{"compound": "lacunar spinel Nb4GaSe8", "method": "GGA-PBE", "lattice constant a [Å]": 10.53, "measured": "a = 10.42 Å (diffraction)"}
{"compound": "ordered Sn0.5Si0.5O2", "space_group": "Cmmm", "system": "(010) surface, t_film = 16.1 Å", "method": "LAK", "remark": "doubtful: it includes the strain energy of another functional's geometry", "γ_surf [J/m^2]": 1.48}